Simulation summary

| Compound | Symmetry | Method | Formation enthalpy [eV/atom] | experiment |
|---|---|---|---|---|
| NiYSi₃ | Cmmm | r2SCAN+D3 | -0.74 | - |
| GaSm₄SbS₉ | Aea2 | r2SCAN-L | -1.75 | - |
| Sr-122 (SrFe₂As₂) | I4/mmm | PBEsol | -0.58 | - |
| hexagonal vanadium disilicide | - | HSEsol | -0.60 | formation enthalpy -125.52 kJ/mol, or -0.43364 eV/atom (298 K) |
| tetradymite-type Sb2Te2Se | R-3m | HSE06+D3 | -0.19 | - |
| Pb₃Zr₅ | P6₃/mcm | PBE+D3 | -0.30 | formation enthalpy -404 kJ/mol, or -0.524 eV per atom (give or take 0.032, by direct synthesis calorimetry) |
| Au₃Ho | Pmmn | LDA | -0.77 | - |
| anti-CdCl2-type diyttrium carbide | - | BEEF-vdW, with its ensemble's spread | -0.31 | - |
| trippkeite copper(II) metaarsenite | - | LDA | -1.20 | - |
| chromium germanium carbide MAX phase | - | RPBE | -0.05 | - |
| PtCe | Cmcm | LDA | -0.94 | formation enthalpy -207.6 kJ/mol (298 K, high temperature calorimetry) |
| K₂CeP₂O₈ | I4₁/amd | revPBE+D3 | -2.53 | - |